As measured, LaPtSi (I41md) has a resistivity of 230 μΩ cm (polycrystal, 300 K, four-probe a.c. bridge).
Q: What does r²SCAN give for lanthanum platinum silicide (LaPtSi) (I41md, no. 109)?
A: The resistivity ρ at 300 K is 117.8 micro-ohm cm.

Task: estimate the GGA-PBEsol result for the Ni-Zn compound Ni2Zn3 (P4/m, no. 83).
Answer: resistivity ρ at 300 K 7.7 micro-ohm cm

Q: What does r²SCAN give for the Li-Pt-Cu compound LiPt2Cu (P2/m, no. 10)?
A: The resistivity ρ at 300 K is 4.8 micro-ohm cm.

Task: estimate the GGA-PBEsol result for magnesium rhodium hydride (Mg2RhH2) (I4/mmm, no. 139).
Answer: resistivity ρ at 300 K 19.8 micro-ohm cm